Calculations on 1T-hafnium diselenide (P-3m1, #164) (under biaxial strain of +3% in the (0001) plane) with DFT (LDA) yield a lowest optical phonon at the zone centre (negative if imaginary) of 95.28 cm⁻¹.
Calculations on Cs2CuSbBr6 (P4/mmm, #123) with PET-OMAD-S (machine-learned potential) yield a lowest optical phonon at the zone centre (negative if imaginary) of -60.36 cm⁻¹.
With DFT-PBE, we obtain for LiHgP (F-43m, #216) (under biaxial strain of +3% in the (111) plane) a lowest optical phonon at the zone centre (negative if imaginary) of 108.1 cm⁻¹.
With DFT-PBEsol, we obtain for NaZn2Ge2 (I4/mmm, #139) (uniaxial [001] strain of -1%) a lowest optical phonon at the zone centre (negative if imaginary) of 47.63 cm⁻¹.
With DFT (LDA), we obtain for anti-CdI2-type tantalum hemicarbide (under biaxial strain of +2.4% in the (0001) plane) a lowest optical phonon at the zone centre (negative if imaginary) of 125.1 cm⁻¹.
With MACE-MPA-0 (machine-learned potential), we obtain for YTe (yttrium monotelluride) (P-6m2, #187) (under biaxial strain of +0.75% in the (0001) plane) a lowest optical phonon at the zone centre (negative if imaginary) of 131.9 cm⁻¹.
Calculations on Ga2Al2NP3 (Pm, #6) with PET-OMAD-S (machine-learned potential) yield a lowest optical phonon at the zone centre (negative if imaginary) of 81.20 cm⁻¹.
Calculations on ScGe2BiO6 (Amm2, #38) with SevenNet-0 (machine-learned potential) yield a lowest optical phonon at the zone centre (negative if imaginary) of -124.2 cm⁻¹.
As measured, Al0.5Ga0.5N (alloy, P63mc) has an electronic permittivity of 4.4 (film, in the basal plane, infrared ellipsometry). Calculations on AlGaN2 (P4/mmm, #123) with PBE+D3(BJ) yield a lowest optical phonon at the zone centre (negative if imaginary) of 225.8 cm⁻¹ and a mean electronic relative permittivity of 6.497.
With PET-OMat-S (machine-learned potential), we obtain for GeS (germanium monosulfide) (R3m, #160) a lowest optical phonon at the zone centre (negative if imaginary) of 138.4 cm⁻¹.
Calculations on InBi (indium bismuthide) (P4/nmm, #129) with PBE+D3(BJ) yield a lowest optical phonon at the zone centre (negative if imaginary) of 51.41 cm⁻¹.
Calculations on YCd4BiO4 (P4/mmm) with DFT-PBE yield a lowest optical phonon at the zone centre (negative if imaginary) of 11.92 cm⁻¹.